Computed values

We ran r2SCAN+D3(BJ) on triclinic ordered InSe2.5S0.5 (P1, #1) (uniaxial strain ∥ [001]: +2%, transverse dimensions constant) and found that its lowest optical phonon frequency at Γ (imaginary shown as negative) is 35.36 cm-1. We ran PBEsol+DMFT on tetragonal Ti3Pd5 (P4/mmm, #123) (+3% (001) biaxial strain, out-of-plane dimension fixed) and found that its largest long-lived d-shell local moment in the paramagnetic state is 0.199 Bohr magnetons, its largest equal-time local magnetic moment of any d shell is 1.616 Bohr magnetons and its mass enhancement m*/m is 1.200. We ran HSE06 on trigonal RaP2O6 (P-31m, #162) and found that its calculated band-gap energy is 5.94 eV. When orthorhombic Mn2RhB2 (Cmmm, #65) is calculated with LAK, the density of states N(E) averaged over approximately EF ± 0.2 eV is 0.341 states/eV per atom, the spin polarization near the Fermi level is 38.52 % and the highest spin moment of any atom is 3.274 Bohr magnetons. We ran PET-OMat-S (machine-learned potential) on Cs2ZnTiTe4 (I-42m) (remark: without LO-TO splitting) and found that its ω_max(Γ) is 257 cm-1. When tetragonal Ga4SnSb2Te (I-42m, #121) is calculated with r2SCAN0, the calculated smallest direct gap is 1.439 eV. When orthorhombic TiV2Co6Sn3 (Immm, #71) (at a pressure of 16 GPa) is calculated with r2SCAN, the density of states N(E) averaged over approximately EF ± 0.4 eV is 0.409 states/eV per atom, the spin polarization near the Fermi level is 97.53 % and the highest spin moment of any atom is 1.172 Bohr magnetons. When tetragonal Sc2PdAg (P4/mmm, #123) is calculated with rVV10, the formation energy from the elements is -0.58 eV per atom. When monoclinic Ag4TiTe3S (Cm, #8) is calculated with HSE06, the atomic volume is 28.0 Å^3/atom. We ran LDA on Sr2Pd (Fm-3m) and found that its elastic tensor component C11 is 82.49 GPa, its elastic tensor component C12 is 12.92 GPa and its elastic tensor component C44 is -3.23 GPa. We ran r2SCAN-L on Mg2CdSc6In3 (C2/m) and found that its density of states N(E) averaged over approximately EF ± 0.4 eV is 0.866 states/eV per atom. When monoclinic ordered Mg0.25Cd0.75S (C2/m, #12) is calculated with HSE06, the atomic volume is 19.6 Å^3/atom. We ran TM on orthorhombic NbMo2 (Cmcm, #63) and found that its density of states N(E) averaged over approximately EF ± 0.2 eV is 0.508 states/eV per atom. We ran vdW-DF3-opt1 on hexagonal Ni2Ge (P6_3/mmc, #194) (biaxial ε∥ = +0.5%, (11-20) plane) and found that its density of states N(E) averaged over approximately EF ± 0.2 eV is 0.612 states/eV per atom. We ran PBEsol on trigonal BaLaSn2Ge2 (P-3m1, #164) and found that its atomic volume is 28.6 Å^3/atom. When triclinic CaAgI5Br (P1, #1) (cell parameters taken from SrAgI5Br) is calculated with PBEsol, the lowest optical phonon frequency at Γ (imaginary shown as negative) is 17.15 cm-1. When Pb3CdTe4 (Pmmm) (+2% biaxial strain in the (001) plane, other dimensions held) is calculated with GFN1-xTB (tight binding) (remark: without LO-TO splitting), the ω_max(Γ) is 150 cm-1. We ran PBEsol on trigonal Lu2CN2O2 (P-3m1, #164) (remark: without LO-TO splitting) and found that its ω_max(Γ) is 2140 cm-1. We ran PBEsol on orthorhombic ordered Mg0.5Cd0.5As2 (F222, #22) ((1+1) SL) (remark: doubtful) and found that its average ε∞ is 13.04, its average κL at 300 K is 3.482 W m⁻¹ K⁻¹, its average κL at 300 K (isotopically pure) is 3.504 W m⁻¹ K⁻¹ and its directionally averaged long-wavelength refractive index is 3.611. When Cu3AsS4 (Pmn21) is calculated with HSE06 (remark: doubtful: the result may owe much to the strain of another method's geometry), the calculated band-gap energy is 0.98 eV. When it is measured, the band gap is 1.28 eV (powder, diffuse reflectance absorption edge). We ran HSE06+BSE on hexagonal BeO (P6_3/m, #176) (at a pressure of 6 GPa) and found that its Eb (lowest direct exciton) is 0.817 eV, its spectral position of the lowest-energy bright exciton is 7.706 eV and its refractive index n at 589 nm with electron-hole interaction is 1.683. When BeO (hexagonal, P63mc) at ambient pressure is measured, the refractive index is 1.719 (293 K). When BeO (wurtzite, P63mc) at ambient pressure is measured, the exciton binding energy is 175 meV. When orthorhombic ordered In0.75Ga0.25P0.75As0.25 (Amm2, #38) (biaxial ε∥ = +2%, (001) plane) is calculated with PBEsol, the atomic volume is 25.1 Å^3/atom. When monoclinic Pb2Ti3O8 (C2/m, #12) (biaxial ε∥ = +1%, (010) plane) is calculated with PBEsol, the atomic volume is 13.7 Å^3/atom. When triclinic Na2YKI5Br (P1, #1) is calculated with PBEsol, the formation energy from the elements is -1.59 eV per atom. When tetragonal BeMgCd2Te4 (P-42m, #111) is calculated with r2SCAN, the static k value is 9.5. We ran HSE06 on monoclinic Cu2ZrSeS2 (Cm, #8) and found that its frequency of the highest optical mode at Γ in the computed cell is 364.6 cm-1 and its mixing energy relative to Cu2ZrS3 and Cu2ZrSe3 in the C2/m structure is 2.173 meV atom⁻¹. We ran PET-OMAD-S+D3(BJ) (machine-learned potential) on SiBiSe3 (P-31m) and found that its bulk modulus B is 34 GPa. When trigonal MgZn2SeTe2 (P3m1, #156) is calculated with PET-MAD-S 1.6 (machine-learned potential), the atomic volume is 28.1 Å^3/atom. We ran PBEsol on Zn3HgS3Se (Amm2) and found that its polycrystalline transverse sound velocity is 2.194 km/s and its elastic-constant Debye temperature TD is 263.8 K. We ran vdW-DF-cx on rhombohedral In3BP4 (R3m, #160) (cell parameters taken from Ga3BP4) and found that its density of states N(E) averaged over approximately EF ± 0.2 eV is 0.059 states/eV per atom. We ran N12-SX on hexagonal LiCaP (P6_3/mmc, #194) and found that its calculated smallest direct gap is 2.322 eV. We ran r2SCAN on orthorhombic YPd (Cmcm, #63) ([010] axis strained uniaxially by -2.4%) and found that its density of states N(E) averaged over approximately EF ± 0.2 eV is 0.632 states/eV per atom, its mean carrier speed at the Fermi energy is 5.025 10⁵ m/s, its E(ε) − E(0) is 3.632 meV atom⁻¹ and its applied uniaxial stress (σ > 0 for tension) is -2.259 GPa.